First-principles data

At the DFT-PBEsol level, MoKS₂ [No. 2] (+2% [100] uniaxial strain, lateral dimensions fixed) shows a strain energy of 3.232 meV atom⁻¹ and a uniaxial stress (tension positive) of 3.042 GPa. According to DFT (r2SCAN), SiGe [No. 194] has an atomic volume of 17.9 Å3/atom. According to DFT (r2SCAN), TiTaRuCu [F-43m] (at 2 GPa) has an atomic volume of 14.8 Å3/atom. According to DFT-PBE, an atomically thin sheet of Nb₂S₃Se (same cell size and shape as Mo₂S₃Se) (remark: doubtful) has a work function φ of 5.90 eV. Measurements on unstrained SnNaP (P63mc) find a band gap of 0.95 eV (powder, diffuse reflectance). According to hybrid DFT (HSE06), SnNaP [No. 186] (+3% equibiaxial strain in (10-10)) has a calculated bandgap energy of 1.00 eV. At the HSE06@PBE level, MoW₃O₁₂ [No. 107] shows a calculated bandgap energy of 1.99 eV. At the DFT (r2SCAN) level, CrMg₂P₂O₉ [No. 45] shows a largest atomic spin magnetic moment of 2.120 μB. At the PET-MAD-S 1.6 (machine-learned potential) level, TiNa₂F₆ [No. 164] shows an atomic volume of 12.2 Å3/atom. According to SevenNet-0 (machine-learned potential), Sr2RuSnO6 [I4/m] has an atomic volume of 13.3 Å3/atom. At the DFT-PBEsol level, AlGaIn₂Sb₄ [No. 6] shows an E_f of -0.08 eV atom⁻¹. According to DFT-PBE, Ru₆Ta₅Ti [No. 10] (under an applied pressure of 3 GPa) has an atomic volume of 15.6 Å3/atom. According to DFT (r2SCAN), 19H-SiC [P3m1] (+2.25% biaxial strain in the (11-20) plane) has a (11-20) out-of-plane strain of -0.570 %. According to PET-OMAD-S (machine-learned potential), W₂NbCN₂ [No. 187] (uniaxially strained by -2.4% along [0001]) has an atomic volume of 10.2 Å3/atom. When TiPbO3 (Pm-3m) is measured, a = 3.96 Å (cubic perovskite). When TiPbO3 (P4mm) is measured, the density is 7.9 g/cm³ (single crystal). According to DFT-PBEsol, cubic TiPbO₃ [No. 221] (input space group Pmmm, No. 47) has a crystal density of 8.354 g cm⁻³, an average nearest-neighbor distance ⟨dNN⟩ of 2.122 Å, an a of 3.920 Å and a shortest interatomic distance involving Pb of 2.772 Å. At the DFT-PBEsol level, RuWO5 [I4mm] shows a crystal density of 5.133 g cm⁻³, an average nearest-neighbor distance ⟨dNN⟩ of 1.852 Å, an a of 5.220 Å and an average nearest-neighbor distance at the 5-coordinate Ru site of 1.884 Å. According to DFT (LDA), WVSi₄ [No. 12] has a calculated bandgap energy of 0.00 eV. According to DFT (LDA), Cd₂PCl [No. 156] has a calculated bandgap energy of 0.00 eV. According to PET-MAD-S 1.6 (machine-learned potential), NbZr₃N₄ [No. 65] (+1.12% shear, axes [001] and [010]) has a softest optical mode frequency at q = 0 (negative if unstable) of -74.81 cm⁻¹. At the vdW-DF-C09 level, FeSrCO₂ [No. 123] shows a magnetic moment per atom of 0.34 μ_B/atom. At the rSCAN level, Ga₂CrMn [No. 225] shows a density of states within about 0.2 eV of the Fermi energy of 0.430 states/eV per atom, an average Fermi velocity of 4.193 10⁵ m/s, a spin polarization around the Fermi energy of -57.81 % and a largest atomic spin magnetic moment of 2.497 μB. As measured, CsBr (Pm-3m) at ambient pressure has a band gap of 7.3 eV. According to HSE06@PBE, CsCl-type CsBr [No. 221] (under an applied pressure of 3 GPa) has a calculated smallest direct gap of 5.850 eV. According to DFT-PBEsol, Mg2CdO3 [C2/m] (-0.75% biaxial strain in the (100) plane) has a longest center-to-vertex distance in the Cd coordination polyhedron of 2.346 Å and a (100) out-of-plane strain of 0.647 %. At the PBE+U level, CoBiSr₃O₆ [No. 167] shows a largest atomic spin magnetic moment of 0.000 μB. According to PET-OMAD-S (machine-learned potential), Zn₄MgCaAs₄ [No. 10] ((001)-plane biaxial strain: -3.6%, cell clamped out of plane) has a softest optical mode frequency at q = 0 (negative if unstable) of 67.31 cm⁻¹.